As measured, MgTe (P63mc) has a volume of 32.42 Å³/atom (diffraction). zinc-blende MgTe was studied in PBE+D3(BJ), where its volume equals 33.6 A^3/atom.
Cd4SSe2Te (P3m1) (-1.5% equibiaxial strain in (0001)) was studied in DFT (PBE), where its volume equals 29.6 A^3/atom.
Measurements on MnTe (P63/mmc) find an ordered moment of 4.35 μB (single crystal, for Mn, single-crystal neutron diffraction at 90 K). Within DFT (r2SCAN), MnTe (P63/mmc) is found to have a max. atomic spin moment ms of 4.028 Bohr magnetons.
CuCo2O4 (Fd-3m) was studied in DFT (LDA) (remark: doubtful), where its DOS within ~0.4 eV of EF equals 0.638 states/eV per atom and its spin polarization around the Fermi energy equals -37.98 %.
Mn6InZnN2 (P4/mmm) was studied in DFT (PBE), where its net magnetic moment μ equals 0.80 μB per atom.
Within DFT (PBE), ordered In0.5Al0.5 (R-3m) (under 4 GPa pressure) is found to have a theoretical bandgap energy of 0.00 eV.
Within DFT (PBE), InBN2 (R3m) is found to have a hole eff. mass (directional harmonic avg.) of 0.307 m₀.
TiW2Al (Fm-3m) was studied in MACE-MPA-0 (machine-learned potential), where its lowest zone-center optical phonon frequency (negative if imaginary) equals 69.09 1/cm.